Simulation summary

Within DFT (PBEsol), MnCo2Al3 (space group #123) is found to have a length of lattice vector a of 2.817 Å and a unit-cell parameter c of 8.807 Å.

A silver-for-mercury substitution in Tl2HgSnSe4 (space group #121) (1 in every 4 substituted) was studied in DFT (r2SCAN), where its length of lattice vector a equals 8.049 Å, its unit-cell parameter c equals 6.997 Å, its average nearest-neighbor distance at the 4-coordinate dopant site equals 2.749 Å and its volume change per atom equals -2.280 %.

A cadmium-for-aluminum substitution (next to 8 Al and 4 Ta) in TiTaNiAl5 (space group #123) (1 in every 20 substituted) was studied in DFT (r2SCAN), where its length of lattice vector a equals 3.821 Å, its unit-cell parameter c equals 8.409 Å, its average nearest-neighbor distance at the 12-coordinate dopant site equals 2.874 Å and its volume change per atom equals 1.478 %.

Within DFT (r2SCAN), La2RhAs2 (space group #194) is found to have a length of lattice vector a of 4.290 Å and a unit-cell parameter c of 15.73 Å.

Within DFT (r2SCAN), Nb11W5 (space group #221) is found to have a length of lattice vector a of 6.504 Å.

Nb4Ru5Co (space group #12) was studied in DFT (r2SCAN), where its length of lattice vector a equals 14.23 Å, its lattice parameter b equals 4.207 Å, its unit-cell parameter c equals 5.359 Å, its mass density equals 10.33 g cm⁻³, its nearest-neighbor distance averaged over all atoms equals 2.604 Å and its conventional unit cell angle β equals 110.3 degrees.

LaAuSi (space group P63/mmc) was studied in DFT (r2SCAN), where its length of lattice vector a equals 4.365 Å and its unit-cell parameter c equals 8.515 Å.

Y6SiSe3S2 (space group #12) was studied in DFT (r2SCAN), where its length of lattice vector a equals 6.953 Å, its lattice parameter b equals 12.04 Å, its unit-cell parameter c equals 7.066 Å, its mass density equals 5.125 g cm⁻³, its nearest-neighbor distance averaged over all atoms equals 2.806 Å and its conventional unit cell angle β equals 109.1 degrees.

HfSn2S4Se2 (space group C2/m) was studied in r2SCAN+D3(BJ), where its length of lattice vector a equals 19.22 Å, its lattice parameter b equals 3.699 Å, its unit-cell parameter c equals 6.083 Å, its mass density equals 5.394 g cm⁻³, its nearest-neighbor distance averaged over all atoms equals 2.594 Å and its conventional unit cell angle β equals 91.33 degrees.

A zinc-for-palladium substitution (site 2 of 5) in MnPd14Ga (space group #123) (1 in every 28 substituted) was studied in DFT (PBEsol), where its length of lattice vector a equals 5.485 Å, its unit-cell parameter c equals 7.656 Å, its average nearest-neighbor distance at the 12-coordinate dopant site equals 2.728 Å and its volume change per atom equals -0.285 %.

Pt2In3 (space group #12) was studied in DFT (r2SCAN), where its length of lattice vector a equals 7.909 Å, its lattice parameter b equals 4.572 Å, its unit-cell parameter c equals 5.563 Å, its mass density equals 12.13 g cm⁻³, its nearest-neighbor distance averaged over all atoms equals 2.731 Å and its mean bond length at the In site for 6-fold coordination equals 2.840 Å.

ordered In0.8Ga0.2As (space group #160) was studied in DFT (r2SCAN), where its length of lattice vector a equals 4.261 Å, its unit-cell parameter c equals 52.23 Å, its mass density equals 5.482 g cm⁻³, its nearest-neighbor distance averaged over all atoms equals 2.585 Å and its closest atom–atom distance equals 2.456 Å.

Within DFT (r2SCAN), a selenium-for-arsenic substitution in BaMgAsH (space group #156) (1 in every 9 substituted) is found to have a length of lattice vector a of 4.487 Å, a unit-cell parameter c of 5.231 Å, an average nearest-neighbor distance at the 3-coordinate dopant site of 2.687 Å and a volume change per atom of 1.326 %.

Within DFT (r2SCAN), a mercury-for-aluminum substitution in aluminum niobate (AlNbO4) (space group #109) (1 in every 6 substituted) is found to have a length of lattice vector a of 6.546 Å, a unit-cell parameter c of 6.027 Å and a volume change per atom of 4.326 %.

Within DFT (r2SCAN), a magnesium-for-silver substitution (site 5 of 5) in Ag4Cu (space group #123) (doped with 6.25% magnesium) is found to have a length of lattice vector a of 2.877 Å, a unit-cell parameter c of 19.50 Å, an average nearest-neighbor distance at the 12-coordinate dopant site of 2.833 Å and a volume change per atom of 0.074 %.

Within DFT (r2SCAN), 2H-YCuO2 (space group P63/mmc) is found to have a length of lattice vector a of 3.531 Å, a unit-cell parameter c of 11.37 Å, a mass density of 4.990 g cm⁻³, a nearest-neighbor distance averaged over all atoms of 1.933 Å and a mean bond length at the Y site for 6-fold coordination of 2.282 Å. Experimentally, it has a = 3.522, c = 11.42 Å (powder).

Within hybrid DFT (HSE06), cubic Rb3Bi (space group #225) is found to have a length of lattice vector a of 9.045 Å, a mass density of 4.178 g cm⁻³, a nearest-neighbor distance averaged over all atoms of 3.916 Å and a closest atom–atom distance of 3.916 Å. Measurements on Rb3Bi (Fm-3m) find a = 8.898 Å (Fe3Al type (D0_3)) and a density of 4.27 g/cm³ (cubic, X-ray density).

KTl2Br3 (space group #71) was studied in hybrid DFT (HSE06), where its length of lattice vector a equals 4.757 Å, its lattice parameter b equals 6.719 Å, its unit-cell parameter c equals 14.30 Å, its mass density equals 4.997 g cm⁻³, its nearest-neighbor distance averaged over all atoms equals 3.344 Å and its closest atom–atom distance equals 3.329 Å.

CuAl2-type CuIn2 (space group #140) was studied in DFT (r2SCAN), where its length of lattice vector a equals 6.624 Å, its unit-cell parameter c equals 5.344 Å, its mass density equals 8.306 g cm⁻³, its nearest-neighbor distance averaged over all atoms equals 2.770 Å and its mean bond length at the Cu site for 10-fold coordination equals 2.789 Å.

iron disilicide (FeSi2) (space group #64) was studied in DFT (r2SCAN), where its length of lattice vector a equals 9.820 Å, its lattice parameter b equals 7.703 Å and its unit-cell parameter c equals 7.754 Å. In experiments on it, a = 9.879, b = 7.801, c = 7.837 Å (polycrystal, 295 K, powder X-ray diffraction, on the paper's own axes).

Within DFT (r2SCAN), ZnFePO5 (space group #2) is found to have a length of lattice vector a of 5.449 Å, a lattice parameter b of 5.449 Å and a unit-cell parameter c of 7.005 Å.

Within DFT (r2SCAN), a palladium-for-lithium substitution in antifluorite lithium oxide (1 in every 32 substituted) is found to have a length of lattice vector a of 4.629 Å, an average nearest-neighbor distance at the 4-coordinate dopant site of 2.229 Å and a volume change per atom of 3.715 %.

Within DFT (r2SCAN), a bismuth-for-selenium substitution in zincblende magnesium selenide (1 in every 27 substituted) is found to have a length of lattice vector a of 5.974 Å, an average nearest-neighbor distance at the 4-coordinate dopant site of 2.806 Å and a volume change per atom of 1.372 %.

Within hybrid DFT (HSE06), a tin-for-lead substitution (8-fold site) in orthorhombic lead zirconate (1 in every 8 substituted) is found to have a length of lattice vector a of 5.907 Å, a lattice parameter b of 11.80 Å, a unit-cell parameter c of 8.205 Å, an average nearest-neighbor distance at the 8-coordinate dopant site of 2.742 Å and a volume change per atom of -0.156 %.